Simulation summary

| Crystal | Space group | Case | Method | Remark | Result | expt. |
|---|---|---|---|---|---|---|
| KLiTlSb | R3m | - | PET-OMAD-S (machine-learned potential) | without LO-TO splitting | maximum zone-center phonon frequency (no LO-TO splitting) 353 cm⁻¹ | - |
| W4PdGaS8 | F-43m, #216 | - | PET-OMat-S (machine-learned potential) | - | softest optical mode frequency at q = 0 (negative if unstable) 34.32 cm⁻¹ | - |
| WTa2S2Se2Te2 | P3m1 | - | r²SCAN+rVV10 | - | density ρ 8.269 g/cc; average nearest-neighbor distance ⟨dNN⟩ 2.591 Å; lattice parameter a 3.404 Å; length of lattice vector c 40.95 Å; ⟨d⟩ from the Ta site to its 6 NNs 2.671 Å | - |
| TiW3Co8 | P3m1, #156 | - | PET-OMat-S (machine-learned potential) | - | volume 12.1 A^3/atom | - |
| BeHgZn3S5 | Imm2, #44 | - | PET-OMAD-S (machine-learned potential) | - | formation energy -0.72 eV atom⁻¹ | - |
| NaNbO3 | P4mm | - | DFT-r2SCAN | - | volume 12.4 A^3/atom | NaNbO3 (Pbcm): volume = 11.88 Å³/atom (diffraction) |
| CoPdSi4 | P4/mmm, #123 | - | DFT-PBEsol | - | volume 14.0 A^3/atom | - |
| CsPrCdSe3 | Cmcm, #63 | ε_biax = -2% in the (001) plane | DFT-PBEsol | - | volume 30.9 A^3/atom | unstrained CsPrCdSe3 (Cmcm): volume = 32.43 Å³/atom (153 K, diffraction) |